{"formula": "CaMn₂P₂", "sg": "P-3m1", "case": "+0.75% axial strain in the [0001] direction", "xc": "LDA", "net moment [μB per atom]": 0.81}
{"formula": "VMoF₆", "sg": "R-3", "xc": "PBEsol", "net moment [μB per atom]": 0.62}
{"formula": "MnAl", "sg": "Pm-3m", "case": "-1.6% biaxial strain in the (110) plane", "xc": "r²SCAN", "net moment [μB per atom]": 1.60}
{"formula": "CrCo₂Ga", "sg": "I4/mmm", "experiment": "CrCo2Ga (Fm-3m): saturation moment per atom 0.7525 μB", "xc": "HSE06", "net moment [μB per atom]": 1.72}
{"formula": "AuNi₇", "sg": "Fm-3m", "xc": "r²SCAN", "net moment [μB per atom]": 0.66}
{"formula": "FeNi2MgN", "sg": "P4/mmm", "xc": "HSE06", "net moment [μB per atom]": 0.57}
{"formula": "BaVF₆", "sg": "R-3m", "xc": "revPBE0", "net moment [μB per atom]": 0.12}
{"formula": "MoCo8", "sg": "I4/mmm", "xc": "HSE06", "net moment [μB per atom]": 1.75}
{"formula": "Ca₂MoInN", "sg": "P4/mmm", "xc": "mBEEF", "remark": "doubtful: the cell isn't fully relaxed", "net moment [μB per atom]": 0.38}
{"formula": "ScSbNi₂O₆", "sg": "R3", "case": "(11-20)-plane biaxial strain: -1%", "xc": "r²SCANh", "remark": "not the ground state", "net moment [μB per atom]": 0.40}
{"formula": "LaFeCo₂", "sg": "C2/m", "xc": "HSE12", "net moment [μB per atom]": 1.48}
{"formula": "L12 MnNi₃", "sg": "Pm-3m", "case": "-1% axial strain in the [001] direction", "experiment": "unstrained MnNi3 (Cu3Au type (L1_2), Pm-3m): saturation moment per atom 1.02 μB", "xc": "PBEsol", "net moment [μB per atom]": 1.13}